* Ni(dmap) adsorbed on Ni(111), dmap: 1-dimethylamino-2-propoxide: optB88-vdW//rev-vdW-DF2 (remark: the same calculation in rev-vdW-DF2 missed its lab check) formation energy w.r.t. Ni(s) + CH4(g) + H2O(g) + NH3(g) + H2(g) 3.71 eV
* dissociative electron attachment to gas-phase BeF2 yielding F⁻ and BeF: PBE0-D3(BJ)//ωB97X-D3(BJ) (remark: not checked against measurements) thermochemical reaction threshold ΔE(0 K) 3.69 eV
* gaseous InF3, name: indium trifluoride: ωB97M-V//ωB97X-D3(BJ) (remark: not checked against measurements) vertical ionisation energy (VIE) 14.07 eV, AIE 12.93 eV, electron affinity (vertical) 1.36 eV, electron affinity (adiabatic) 2.47 eV, anion VDE 3.55 eV
* filled β-Mn-type Mo3Pd2N, cell and coordinates from the r²SCAN meta-GGA: r2SCAN ρ₀ × λ, isotropic constant electron mean free path 52.5 ×10⁻¹⁶ Ω m²
* pristine α-Al2O3(0001), surface Al atom (bonded to 3 O, and to I of the adsorbate; 0.3 Å above the adsorbate-free surface's top heavy atom) beside intact adsorbed SiH2I2, at a coverage of 0.73/nm²: HSE06 ΔSCF on r²SCAN+rVV10 geometries (remark: its lab check passed, but had no case like this; its calibration, in a metal, may not carry over; at best metastable, as a reacted form is lower) Al 2p3/2 core-level binding energy (CLBE, from the surface's pre-adsorption vacuum level, aligned to one measured peak) 78.81 eV
* amorphous SiO2 with 4.1 OH per nm², full inhibitor layer of butyl(dimethylamino)dimethylsilane (bound by SiMe2(nBu)(NMe2) + H* → SiC6H15* + C2H7N), 1.45 nm² cell, 2.1 molecules per nm²: r²SCAN+rVV10 (remark: one patch of a glass that a learned potential made; the slab has a lower form) largest opening diameter after removal of the most weakly bound molecule 5.6 Å, fraction of surface area covered by the molecules' vdW spheres 0.86, maximum opening diameter 1.8 Å, mean top-atom height of the adsorbed molecules above the surface 4.3 Å
* zero-bias MIM junction of FE Hf0.5Zr0.5O2(001) (Pca2_1) with W(110) on both sides, 8 cation planes thick, ordered alloy, bcc W strained to fit the film, abrupt single-domain model, polarization counted from cubic fluorite, with Ti in place of all the outermost cations at its top interface, polarized toward the top interface, planes counted from the interface that the polarization points away from: r²SCAN+rVV10 (remark: not checked against measurements) average cation Bader charge in cation layer 1 2.45 e, average cation Bader charge in cation layer 2 2.67 e, average cation Bader charge in cation layer 3 2.67 e, average cation Bader charge in cation layer 4 2.67 e, average cation Bader charge in cation layer 5 2.67 e, average cation Bader charge in cation layer 6 2.67 e
* H2O on the mixed aluminum/scandium-terminated Al3Sc (111) surface: optB88-vdW//rev-vdW-DF2 (remark: the same calculation in rev-vdW-DF2 missed its lab check) E_ad (negative = bound) -0.76 eV
* zirconium-doped HfO2 in the polar Pca2_1 phase, Zr on 50% of cation sites, 0 GPa, Hf16Zr16O64 quasirandom supercell, single configuration: HSE06 (remark: not checked against measurements) Hill bulk modulus, B_H 216 GPa, VRH shear modulus 115 GPa
* Cu substituting for Ni at the Σ3 (111)[1-10] symmetric tilt grain boundary in CsCl-type NiAl, one solute atom per 0.57 nm²: RPBE (remark: not checked against measurements) energy of the solute at its most stable segregation site minus that on a substitutional site in bulk NiAl -0.19 eV
* gas-phase ion-pair formation e⁻ + TeEtCl → TeCl⁻ + C2H5⁺ + e⁻: CCSD(T)//ωB97X-D3(BJ) (remark: not checked against measurements) thermochemical reaction threshold ΔE(0 K) 7.95 eV
* amorphous Si3N4 with 4.3 NH2 and 4.3 NH per nm², reaction N-H* + HfCp(NMe2)3 → N-Hf(C5H5)(NMe2)2* + HNMe2 (HfCp(NMe2)3 = (cyclopentadienyl)tris(dimethylamido)hafnium) at a full inhibitor layer of methanesulfonic acid (bound by MeSO3H + NH2* → CH3SO3* + NH3; 3.4 per nm²), 1.16 nm² cell: optB88-vdW//r²SCAN+rVV10 (remark: not checked against measurements; a spectator ligand has slipped on or left its metal; from a constrained structure, not a true saddle; its edge-sharing tetrahedra may be unusually reactive; one patch of a glass that a learned potential made; the slab has a lower form) E_TS relative to the separated reactants 1.51 eV, activation barrier relative to the adsorbed state 2.53 eV, ΔE_TS, inhibited minus uninhibited surface, each at its best site 2.12 eV
* La- and P-codoped o-Hf0.5Zr0.5O2 (Pca2₁), La at 6.25% and P at 6.25% of the cation sublattice, 0 GPa, Hf14Zr14La2P2O64 quasirandom supercell, single configuration: r2SCAN (remark: not checked against measurements; the polar phase is strongly distorted; a more distorted form of the stress-free polar phase is lower) a-axis lattice parameter 5.338 Å, b-axis lattice parameter 5.091 Å, lattice constant c 5.128 Å
* cerium-doped HfO2 in the polar Pca2_1 phase, Ce on 6.25% of cation sites, (111) film, ε_xx = ε_yy = -2%, single SQS cell (Hf30Ce2O64): r²SCAN+rVV10 effective coordination number of Ce 6.7, mean interatomic distance from Ce to its bonded neighbors 2.248 Å, effective coordination number of Hf 6.8, mean interatomic distance from Hf to its bonded neighbors 2.120 Å, effective coordination number of O 3.4, mean interatomic distance from O to its bonded neighbors 2.124 Å
* Zn-site Sn with added H close to the a-Al2O3/a-InGaZn4O7 interface, 6.8 Å deep in a-InGaZn4O7, measured from interface 1: HSE06 (remark: one site in one model; this method missed its lab check) isotropic 119Sn hyperfine parameter at the most spin-polarized atom in charge state +2 -12346.8 MHz
* N substituting for O at the 180° domain wall on (010) in ferroelectric orthorhombic (Pca2_1) HfO2, no sign change of the tetragonal X_2⁻ mode, polar layers in register, net charge -1, defect at fractional position (0.25, 0.75, 0.25) of the nonpolar parent, O site with CN = 3, wall area 53 Å² per defect: PBEsol on r²SCAN+rVV10 geometries (remark: not checked against measurements; the wall is held partway through a step, so it depends on the defects' spacing; uncorrected for its images' field, which can attract the wall) binding energy of the defect to the domain wall, positive for attraction 0.181 eV
* Hf(HCl)(NH2)Cl3* → Hf(NH2)Cl3* + HCl* on Hf/N-terminated HfN(100): harmonic transition-state theory on rev-vdW-DF2 (remark: this method missed its lab check on barriers; the program warned about an electronic state; freeing the products takes more than this barrier; a reactant or product has no intact minimum) lg(k_fwd/s⁻¹) at 200 °C 10.2, lg(k_fwd/s⁻¹) at 300 °C 10.6, lg(k_fwd/s⁻¹) at 400 °C 10.8
* gas-phase dissociation CoCp(C2H4) → CoCp + C2H4: B2GP-PLYP-D3(BJ)//ωB97X-D3(BJ) (remark: not checked against measurements; spin-contaminated) BDE at 0 K 1.34 eV
* SiO2/Si(110) stack, Si atom (bonded to 1 H at 1.48 Å and 3 Si at 2.31 to 2.35 Å; 0.9 Å into the Si from the interface) in a stack: PBEsol ΔSCF on HSE06 geometries (remark: atoms' shifts narrowly missed their lab check; one small model of the interface; the frozen core made Si's shifts 12% too large in test molecules) Si 2p core-electron binding energy shift (ΔCEBE), with the average inside the silicon set to zero -0.26 eV, initial-state contribution to the Si 2p core-level shift relative to the mean line inside the Si -0.58 eV, final-state term of ΔE_B(Si 2p) relative to the mean line in the Si interior 0.32 eV
* parallel bilayer of HfS2 on H-MoTe2 in AbA AbC stacking, anion positions in capital letters, lowest plane first, strained to remove the lattice mismatch: optB86b-vdW (remark: not checked against measurements; rough, as the gap is nearly or fully closed) electrostatic potential of the top vacuum region relative to the bottom one -342.6 mV
* zinc blende GaAs, Ru_Ga, M_tot = 0 μ_B at q = +1, M_tot = 1 μ_B at q = 0: HSE06 + one-dimensional multiphonon theory (remark: other routes probably dominate; such values missed their lab check badly, and real capture can be far faster) direct multiphonon hole capture cross-section at 300 K, charge state 0 6e-19 cm², direct multiphonon hole capture cross-section at 150 K, charge state 0 5e-21 cm², direct multiphonon hole capture cross-section at 450 K, charge state 0 9.1e-18 cm², nonradiative hole capture coefficient at 300 K, direct multiphonon emission, for a centre initially in charge state 0 9.2e-12 cm³/s, local Arrhenius activation energy of the cross-section for capturing a hole at charge 0, near 300 K 0.18 eV
* dissociative (e,2e) ionization of gas-phase NbO(NH2) to NH2⁺ and neutral NbO: ωB97M-V//ωB97X-D3(BJ) (remark: not checked against measurements) thermochemical reaction threshold ΔE(0 K) 14.78 eV
* amorphous In-Ga-Zn oxide (In:Ga:Zn = 4:1:1), In atom (bonded to 5 O; 3.88 Å from the defect) at interstitial H (charge -1; as a hydroxyl; nearest metals In at 2.4 Å, In at 2.4 Å, In at 2.5 Å, In at 2.9 Å and Ga at 3.0 Å): LAK on r²SCAN geometries (remark: such values missed their lab check, which had only other elements; a learned potential made the glass; metals trap two of the electrons, and in HSE06 such forms are almost never as stable as charge +1; includes a lasting rearrangement of the glass) C_Q(¹¹⁵In) 132 MHz
* Cu vacancy on Al/Cu-terminated D513 Cu2Al3(11-20), bulk-terminated surface: r²SCAN + transition-state theory with r²SCAN vibrations (remark: this method missed its lab check on pure metals' adatoms; this ideal face wouldn't be stable in equilibrium) decimal logarithm of the defect diffusivity in cm²/s for surface migration across [001] at 300 °C -12.4, log10 of the surface-layer thickness–diffusivity product for mass transport (δD, cm^3 s^-1), 100 °C, across [001], at exact stoichiometry -32.3, log10 of the surface-layer thickness–diffusivity product for mass transport (δD, cm^3 s^-1), 300 °C, across [001], at exact stoichiometry -24.0, log10 of the surface-layer thickness–diffusivity product for mass transport (δD, cm^3 s^-1), 400 °C, across [001], at exact stoichiometry -21.7
* Ir(111) clean surface, reaction H2 → H* + H* (dissociative adsorption), 1.02 nm² supercell: r²SCAN+rVV10 (remark: this method missed its lab check on barriers; no saddle was found) barrier height with respect to the start of the path 0.00 eV
* gas-phase SiCl(NH2)⁺ production via e⁻ + SiCl(NH2)2 → SiCl(NH2)⁺ + NH2 + 2e⁻: ωB97M-V//ωB97X-D3(BJ) (remark: not checked against measurements) thermochemical reaction threshold ΔE(0 K) 11.38 eV
* the reaction BN* → B* + N* on Al/Co-terminated CoAl(110): rev-vdW-DF2 (remark: not checked against measurements) surface reaction energy ΔE, each adsorbate in its own cell 0.14 eV
* diffusion of the interstitial H along the coincidence interface of Al3Sc(111) with Ti-terminated TiN(111), 1:4 coincidence cell, rotation angle 0°, TiN strained by -3.4% and -3.4%: RPBE (remark: the same calculation in r2SCAN missed its lab check; an idealized interface) migration energy barrier in the [10-1] direction 1.11 eV, migration energy barrier in the [-12-1] direction 1.11 eV, lowest-direction migration energy relative to bulk 0.97 eV, migration barrier in the easiest direction minus the bulk's, plus the segregation energy -0.32 eV
* C2H4 adsorbed on the Ru (10-11) facet: rev-vdW-DF2 shortest C–Ru bond length between adsorbate and surface 2.15 Å, longest C-H bond length in the adsorbate 1.14 Å, internal C-C bond length of the adsorbate 1.46 Å
* AlH3Br adsorbed on Al-terminated Al3Ti(110): r²SCAN+rVV10//rev-vdW-DF2 (remark: the same calculation in rev-vdW-DF2 missed its lab check; some starts fell apart, so it may be short-lived) formation energy (reference species: Al(s), HBr(g), H2(g)) -2.37 eV
* substitutional Mg on Si sites at the (112)[1-10] symmetric tilt grain boundary of C11b-MoSi2, in the boundary plane on an Si site, 1 solute per 0.82 nm²: r2SCAN (remark: not checked against measurements; the solute relaxes over 1 Å off that site) segregation energy relative to a substitutional site in bulk MoSi2 (negative = favorable segregation) -0.50 eV
* B2 ScAg: RPBE a-axis length 3.479 Å [measured: a = 3.412 Å (experimental lattice constant quoted from earlier work)]